DFT results

In experiments on LaAlO3 (Pm-3m), the volume is 11.08 Å³/atom (diffraction). We ran DFT (PBE) on cubic lanthanum aluminate and found that its V/N is 11.1 Å³/atom.

As measured, BaCeO3 (Pnma) has a volume of 17.02 Å³/atom (298 K, diffraction). We ran r2SCAN meta-GGA on BaCeO3 (space group Pnma) and found that its V/N is 17.1 Å³/atom.

When NaAgLi2S2 (space group P-4m2) is calculated with SevenNet-0 (machine-learned potential), the V/N is 19.1 Å³/atom.

When YAlIn2 (space group P4/mmm) is calculated with PET-MAD-S 1.6 (machine-learned potential), the V/N is 22.6 Å³/atom.

As measured, SrNbO3 (Pnma) has a volume of 13.07 Å³/atom (diffraction). When SrNbO3 (space group Pnma) is calculated with SevenNet-0 (machine-learned potential), the V/N is 13.6 Å³/atom.

When Au3Y3Se4S2 (space group R3) is calculated with WC, the V/N is 25.4 Å³/atom.

As measured, TiO2 (P42/mnm) has a volume of 10.41 Å³/atom (diffraction). We ran DFT (PBEsol) on rutile TiO2 (space group P42/mnm) and found that its V/N is 10.3 Å³/atom.

We ran DFT-LDA on PbSb2Te4 (space group R-3m) and found that its V/N is 31.6 Å³/atom.

When TiW3 (space group Cmmm) is calculated with PET-OMAD-S (machine-learned potential), the V/N is 15.7 Å³/atom.

When BiSbTe3 (space group Immm) is calculated with MACE-MPA-0 (machine-learned potential) (remark: doubtful: it relaxed to a cell whose proportions differ from the given one's by over 8%), the V/N is 33.5 Å³/atom.

We ran PET-OMat-S (machine-learned potential) on Ga2Al4P3Sb3 (space group Pm) and found that its V/N is 25.2 Å³/atom.

As measured, FePt (P4/mmm) has a volume of 13.80 Å³/atom (diffraction). When L10 iron platinum (space group P4/mmm) is calculated with DFT (PBEsol), the V/N is 13.4 Å³/atom.

When HfZr2TiN2 (space group Amm2) is calculated with DFT (PBE), the V/N is 15.1 Å³/atom.

In the lab, SiO2 (P6422) shows a volume of 13.23 Å³/atom (diffraction). When silica (space group P6422) is calculated with SevenNet-l3i5+D3(BJ) (machine-learned potential), the V/N is 13.8 Å³/atom.

When MoIrCuAl6 (space group I4mm) is calculated with DFT-LDA, the V/N is 16.5 Å³/atom.

We ran MACE-MPA-0 (machine-learned potential) on RbK2AgCr2O8 (space group P-3m1) and found that its V/N is 17.6 Å³/atom.

In the lab, MgO (Fm-3m) shows a volume of 9.34 Å³/atom (diffraction). When MgO (space group F-43m) is calculated with rigid-ion Morse (force field), the V/N is 12.1 Å³/atom.

We ran DFT (PBE) on Tl4In4ICl3Br4 (space group I4mm) and found that its V/N is 33.2 Å³/atom.

We ran optB88-vdW on GeLu2TiO6 (space group R3) and found that its V/N is 13.3 Å³/atom.

We ran EAM (force field) on TiAuAg2 (space group P4/mmm) and found that its V/N is 17.5 Å³/atom.

When PaPt3 (space group P63/mmc) is calculated with DFT (PBEsol), the V/N is 17.6 Å³/atom.

When W2MoS6 (space group Cm) is calculated with PBE+D3(BJ), the V/N is 17.3 Å³/atom.

We ran DFT (PBEsol) on CoNi3GeSi3 (space group Imm2) and found that its V/N is 11.6 Å³/atom.

We ran DFT (PBE) on Mo4AlCrN6 (space group R3) and found that its V/N is 9.6 Å³/atom.

When Ni3Cu2Ag3Sn4 (space group P2/m) is calculated with DFT (PBE), the V/N is 17.7 Å³/atom.

Experiment gives LiPdGa2 (Fm-3m) a volume of 13.87 Å³/atom (diffraction). When LiPdGa2 (space group Fm-3m) is calculated with DFT (PBE), the V/N is 14.8 Å³/atom.

In experiments on Ta2O5 (Pmmm), the volume is 12.73 Å³/atom (diffraction). We ran DFT (PBEsol) on tantalum pentoxide (space group Cm) and found that its V/N is 12.8 Å³/atom.

As measured, ZrO2 (P21/c) has a volume of 11.72 Å³/atom (diffraction). We ran r2SCAN meta-GGA on m-zirconia and found that its V/N is 11.8 Å³/atom.

We ran r2SCAN meta-GGA on InGaAsSb (space group R3m) and found that its V/N is 28.9 Å³/atom.

We ran SevenNet-0+D3(BJ) (machine-learned potential) on 1T-hafnium diselenide (space group P-3m1) and found that its V/N is 24.1 Å³/atom.

When AlN (P63mc) is measured, the volume is 10.43 Å³/atom (diffraction). We ran DFT-LDA on cubic aluminum nitride (space group F-43m) and found that its V/N is 10.2 Å³/atom.

We ran DFT (PBE) on Li2AgAlN2 (space group Pmn21) and found that its V/N is 10.7 Å³/atom.